Compound  Space group  System  Functional  Remark  Maximum zone-center phonon frequency (no LO-TO splitting) [1/cm]  lab value
cadmium(II) sulfide (CdS)  P6₃mc, no. 186  on the lattice of CdSe  Stillinger-Weber (force field)  without LO-TO splitting  349  CdS (F-43m): highest zone-centre phonon = 246 cm⁻¹ (film, 4.1 nm, 100 K, in situ resonant Raman)
V4Nb2N3  C2/m  -  MACE-MPA-0 (machine-learned potential)  without LO-TO splitting  586  -
NiPd  P6̄m2, no. 187  -  EAM (force field)  without LO-TO splitting  248  -
nickel monohydride (NiH)  Fm3̄m, no. 225  -  DFT-PBEsol  without LO-TO splitting  612  -
Mg₂Sn₂HfO₈  C2/m, no. 12  -  MACE-MPA-0 (machine-learned potential)  without LO-TO splitting  666  -
AlB₅As₆  P6̄m2, no. 187  -  PBE+D3(BJ)  without LO-TO splitting  737  -
CoPtNi2  R-3m  -  PET-OMat-S (machine-learned potential)  without LO-TO splitting  282  -
t-elemental selenium  -  +1.6% biaxial strain in the (0001) plane, other dimensions held  PET-MAD-S 1.6+D3(BJ) (machine-learned potential)  doubtful: it relaxed to a cell whose proportions differ from the given one's by over 8%; without LO-TO splitting  224  unstrained Se (trigonal, P3121): highest zone-centre phonon = 237 cm⁻¹ (A1 mode, Raman scattering)
In8As5Sb3  Pm  -  PET-MAD-S 1.6 (machine-learned potential)  without LO-TO splitting  214  -
NaLaRu2O6  Amm2  -  MACE-MPA-0 (machine-learned potential)  without LO-TO splitting  609  -
CdZnTe₂  P4̄m2, no. 115  -1.5% uniaxial strain along [100], other dimensions held  MACE-MPA-0 (machine-learned potential)  without LO-TO splitting  160  -
Cr₂WHfN₄  P3m1, no. 156  -  MACE-MPA-0 (machine-learned potential)  without LO-TO splitting  536  -